[GGA-PBE] Ta5Al2C3 (space group R-3m), biaxially strained by -1% in the (0001) plane: a = 3.069 Å, unit cell dimension c = 50.22 Å, ρ = 12.10 g cm⁻³, mean distance to the closest neighbouring atom = 2.320 Å, distance from tantalum to the closest atom in its first coordination shell = 2.175 Å, largest Ta–ligand distance in the first coordination shell = 2.213 Å
[GGA-PBEsol] LuIn3 (space group Pm-3m): bulk modulus B_0 = 63 GPa
[r2SCAN+D3(BJ)] HfZr2S3Se3 (space group P3m1), under uniaxial strain of -1.5% in the [11-20] direction: calculated electronic band gap = 0.74 eV
[GGA-PBEsol] Cd3MgS3Se (space group P3m1): ρ = 4.468 g cm⁻³, mean distance to the closest neighbouring atom = 2.519 Å, a = 4.138 Å, unit cell dimension c = 13.45 Å, ⟨d_NN⟩ (Mg site, 4-fold coordination) = 2.506 Å
[r2SCAN+rVV10] HfWO5 (space group I4mm): volume per atom = 19.1 A^3/atom
[HSE06@PBE] Mo2Te3S, sheet: calculated electronic band gap = 1.53 eV
[GFN1-xTB (tight binding)] Ga5NP3As (space group Imm2): lowest zone-centre optic mode frequency (negative when imaginary) = 58.03 cm-1
[optB88-vdW] Ruddlesden–Popper Sr3Ti2O7 (space group I4/mmm): electron effective mass m* = 0.63 mₑ
[GGA-PBEsol] gamma-VH2 (space group Fm-3m): bulk modulus B_0 = 191 GPa
[HSE06@PBE] HfSi2O6 (space group C222): calculated direct band gap = 6.902 eV
[GGA-PBEsol] Si2GeO6 (space group C222), biaxially strained by -0.8% in the (001) plane: largest Ge–ligand distance in the first coordination shell = 1.729 Å, out-of-plane strain normal to (001) = 0.997 %
[SCAN] CoCu2 (space group Fm-3m): magnetization M = 0.68 Bohr magnetons per atom
[PBE+D3(BJ)] SnPtS4 (space group P2/m): ρ = 6.097 g cm⁻³, mean distance to the closest neighbouring atom = 2.430 Å, a = 5.298 Å, lattice parameter b = 3.632 Å, unit cell dimension c = 6.257 Å, conventional-cell β = 90.77 deg
[WC] NaCrSe2 (space group R-3m): magnetization M = 0.75 Bohr magnetons per atom [experimental value: saturation moment per atom 0.75 μB (single crystal, in a saturating field, 2 K, SQUID magnetometry)]
[HSE06@PBE] Mg3Hg3Se5S (space group Cm), +1.5% equibiaxial strain in (001), other strain components zero: calculated electronic band gap = 1.04 eV
[GGA-PBEsol] CoInCu (space group P3m1): magnetization M = 0.00 Bohr magnetons per atom
[optB88-vdW] TiWO5 (space group Pm) (remark: doubtful: it includes the strain energy of another functional's geometry): enthalpy of formation = -2.75 eV per atom
[GGA-PBE] NbTaO4 (space group Cm) (remark: doubtful: it includes the strain energy of another functional's geometry): enthalpy of formation = -2.29 eV per atom
[r2SCAN+D3(BJ)] In4Se3S (space group P-6m2): calculated electronic band gap = 0.93 eV
[LDA] In2Ga3AlN6 (space group Cm), +3% equibiaxial strain in (001), other strain components zero: electron effective mass m* = 0.10 mₑ
[GGA-PBE] CoRh (space group P4/mmm), at a pressure of 3 GPa: volume change = -1.351 %
[LDA] CsCl-type IrAl: volume per atom = 13.1 A^3/atom
[HSE06@PBE] W2S3Se (space group P3m1): calculated direct band gap = 2.020 eV
[GGA-PBE] In2GaAlP4 (space group P3m1), on the lattice of In2GaAlAs4: C33 = 97.35 GPa, C44 = 29.33 GPa